Calculated properties

| Crystal | Symmetry | Case | Functional | Remark | Result | measured |
|---|---|---|---|---|---|---|
| Nb2CSi | No. 194 | (11-20) face, film 6.4 angstroms in thickness | hybrid DFT (HSE06) | - | average DOS within approximately ±0.2 eV of the Fermi level 0.363 states/eV per atom | - |
| Ru2CoNi2Al3 | R3m | (11-20) surface, 6.1 Å film | BLYP | - | average DOS within approximately ±0.2 eV of the Fermi level 0.932 states/eV per atom; spin polarization near E_F -39.75 %; highest spin magnetic moment among all atomic sites 1.827 μB | - |
| L12-ordered AgCu3 | - | (111) face, film 6.4 angstroms in thickness | TM | doubtful: the k-mesh, or the interpolation on it, may be too coarse | average DOS within approximately ±0.2 eV of the Fermi level 0.587 states/eV per atom | - |
| Ti2TaNb3 | No. 2 | (010) face, film 10.7 angstroms in thickness | DFT (PBEsol) | - | average DOS within approximately ±0.2 eV of the Fermi level 1.457 states/eV per atom | - |
| BaRh2Zn | No. 160 | (11-20) face, film 10.9 angstroms in thickness | hybrid DFT (HSE06) | - | average DOS within approximately ±0.2 eV of the Fermi level 0.494 states/eV per atom | - |
| Ba2AuCu | No. 38 | - | DFT (PBEsol) | - | average DOS within approximately ±0.2 eV of the Fermi level 0.724 states/eV per atom; average v_F 4.233 10⁵ m/s; Voigt–Reuss–Hill shear modulus 12.63 GPa; polycrystalline Young's modulus (Hill) 32.72 GPa; Poisson's ratio (Voigt–Reuss–Hill average) 0.296; polycrystalline P-wave velocity 2.479 km/s | - |
| Sc3GeS2 | - | (001) surface slab, film thickness ~11 Å, {110}-oriented with respect to the parent cubic axes, Y in place of the outermost Sc | DFT (PBEsol) | - | average DOS within approximately ±0.2 eV of the Fermi level 0.409 states/eV per atom | - |
| HfZrCSi | No. 123 | (110) face, film 12.5 angstroms in thickness | DFT (PBEsol) | - | average DOS within approximately ±0.2 eV of the Fermi level 0.231 states/eV per atom | - |
| Ni | Fm-3m | - | DFT (r2SCAN) | - | average DOS within approximately ±0.2 eV of the Fermi level 1.282 states/eV per atom; average v_F 3.410 10⁵ m/s; spin polarization near E_F -78.13 %; highest spin magnetic moment among all atomic sites 0.739 μB | ordered moment 0.6 μB (for Ni, reduced to saturation at 0 K) |
| Pt3Cu2 | No. 164 | (10-10) face, film 4.7 angstroms in thickness | DFT (r2SCAN) | - | average DOS within approximately ±0.2 eV of the Fermi level 0.952 states/eV per atom | - |
| MnCo8 | No. 139 | (001) face, film 3.5 angstroms in thickness | DFT (r2SCAN) | doubtful | average DOS within approximately ±0.2 eV of the Fermi level 0.599 states/eV per atom | - |
| AgAu3Sn | No. 15 | - | DFT (LDA) | - | average DOS within approximately ±0.2 eV of the Fermi level 0.278 states/eV per atom | - |
| Ta3W2Mo2 | No. 2 | (001) face, film 11.9 angstroms in thickness | hybrid DFT (HSE06) | - | average DOS within approximately ±0.2 eV of the Fermi level 0.564 states/eV per atom | - |
| Pt2Cu5 | C2/c | (001) surface, 17.0 Å film | DFT (PBEsol) | - | average DOS within approximately ±0.2 eV of the Fermi level 0.415 states/eV per atom | - |
| Nb2CSe2 | No. 164 | atomically thin sheet, 1L nanosheet | LDA (VWN) | - | average DOS within approximately ±0.2 eV of the Fermi level 0.194 states/eV per atom | - |
| Pd2Ni | No. 139 | - | hybrid DFT (HSE06) | - | average DOS within approximately ±0.2 eV of the Fermi level 0.288 states/eV per atom; spin polarization near E_F -34.03 %; highest spin magnetic moment among all atomic sites 1.322 μB | - |
| Ir2Co | C2/m | (100) surface, 9.3 Å film | DFT (LDA) | - | average DOS within approximately ±0.2 eV of the Fermi level 1.572 states/eV per atom; spin polarization near E_F -12.73 %; highest spin magnetic moment among all atomic sites 1.358 μB | - |
| Mg2Sc3Pd4 | P-3m1 | (0001) surface, 8.7 Å film | DFT (PBEsol) | - | average DOS within approximately ±0.2 eV of the Fermi level 0.708 states/eV per atom | - |
| Ti2Pt2Pd | No. 127 | - | DFT (PBEsol) | - | average DOS within approximately ±0.2 eV of the Fermi level 0.690 states/eV per atom | - |
| SrZn2As2 | - | (100) surface slab, thickness t ≈ 8 Å (ordered-cell indices), Sb substitution at the outermost As sites | DFT (LDA) | - | average DOS within approximately ±0.2 eV of the Fermi level 0.227 states/eV per atom | - |
| HfCoSi | No. 62 | (001) face, film 3.5 angstroms in thickness | DFT (PBEsol) | - | average DOS within approximately ±0.2 eV of the Fermi level 0.821 states/eV per atom | - |
| TiTa2W8 | - | (001) film, about 14 Å thick (on the ordered crystal's own axes), with Nb for the outermost W | DFT (r2SCAN) | - | average DOS within approximately ±0.2 eV of the Fermi level 0.685 states/eV per atom | - |
| Ba5Zn4Ga | No. 123 | - | HSE12s | - | average DOS within approximately ±0.2 eV of the Fermi level 0.619 states/eV per atom | - |
| Sc3RuAg2 | No. 123 | (110) face, film 9.2 angstroms in thickness | DFT (PBEsol) | - | average DOS within approximately ±0.2 eV of the Fermi level 0.887 states/eV per atom | - |